DFT results

| Formula | Space group | Case | Functional | Remark | net magnetic moment μ [μ_B/atom] | expt. |
|---|---|---|---|---|---|---|
| Br4 Co1 Pd1 | - | 2D sheet | optB86b-vdW | - | 0.53 | - |
| nickel hexathiohypodiphosphate (NiPS3) | #12 | +3% biaxial strain in the (001) plane | PBEsol+U | - | 0.00 | - |
| Fe2InO4 | R-3m | -1.5% biaxial strain in the (0001) plane | PBEsol | - | 1.28 | - |
| ordered MgMnS0.5Se0.5Te | #99 | - | LDA | not the ground state | 1.22 | - |
| Mn3Co3GaPb | P4mm | on the lattice of Mn3Co3GaGe | LDA | - | 1.31 | - |
| Cr1 Pt1 Te4 | #164 | - | PBE | - | 0.46 | - |
| O6 Ru1 Sn1 Sr2 | #87 | - | optB86b-vdW | - | 0.20 | - |
| manganous sulfide (MnS) | #166 | -3.6% biaxial strain in the (0001) plane, other dimensions held | PBE+U | - | 0.00 | - |
| Cd1 Fe1 O1 S1 | #160 | -1.5% uniaxial strain along [0001] | PBE | - | 0.95 | - |
| LiCoF4 | P21/c | -1% uniaxial strain along [100] | RPBE | not the ground state | 0.67 | - |
| Co1 Li2 Mn3 O8 | #160 | +0.5% biaxial strain in the (0001) plane | PBEsol+U | - | 0.43 | - |
| Fe2 Mn1 Si1 | #166 | +1.5% biaxial strain in the (11-20) plane | PBE | doubtful | 0.00 | unstrained Fe2 Mn1 Si1 (Fm-3m): saturation moment per atom 0.55 μB (polycrystal, 3 K, vibrating sample magnetometry) |